DFT results

PBE0 run on TiS3 in P21/m, No. 11 finished: calculated band gap = 1.73 eV [experiment: band gap 0.9 eV (77 K, photocurrent spectroscopy)]